At the r²SCAN level, Li$_2$V$_3$Os$_3$ (R32) shows a volume per atom of 12.8 Å^3/atom. At the HSE06 level, Na$_2$AuP (Cmcm) shows a volume per atom of 21.7 Å^3/atom. At the r²SCAN level, Zr$_2$BS MAX phase shows a volume per atom of 16.5 Å^3/atom. According to r²SCAN, Pt$_2$CuGe$_3$ (P-4m2) has a volume per atom of 17.4 Å^3/atom. At the r²SCAN level, HfNb$_3$GaC$_3$ (R3m) shows a volume per atom of 13.2 Å^3/atom. According to r2SCAN+rVV10, K$_2$PdBr$_6$ (I4/m) has a volume per atom of 29.1 Å^3/atom. At the r²SCAN level, Li$_2$PtGa (P4$_2$/mmc) shows a volume per atom of 13.7 Å^3/atom. In experiments on Li2PtGa (F-43m), the volume is 13.97 Å³/atom (diffraction). According to r²SCAN, CuAl2-type TiN$_2$ has a volume per atom of 8.2 Å^3/atom. According to r2SCAN+rVV10, BaAuSF (P4/nmm) has a volume per atom of 20.4 Å^3/atom. At the r²SCAN level, Ca$_2$GaGeN (P2$_1$/m) shows a volume per atom of 20.2 Å^3/atom. At the r²SCAN level, CsTaO$_2$(OH)$_2$ (P31m) shows a volume per atom of 13.1 Å^3/atom. At the r²SCAN level, La$_3$Si$_2$O$_8$Cl (C2/c) shows a volume per atom of 14.9 Å^3/atom. Experiment gives it a volume of 14.80 Å³/atom (diffraction). According to r²SCAN, K$_4$Li$_5$Au (I4/mmm) (spin-restricted) has a volume per atom of 39.4 Å^3/atom. At the r²SCAN level, MgPt$_3$O$_4$ (C2/m) shows a volume per atom of 11.8 Å^3/atom. At the r2SCAN+rVV10 level, HfGe$_2$O$_6$ (R3) shows a volume per atom of 11.1 Å^3/atom. According to r2SCAN+rVV10, In$_2$SnI$_4$ (Pbam) has a volume per atom of 40.9 Å^3/atom.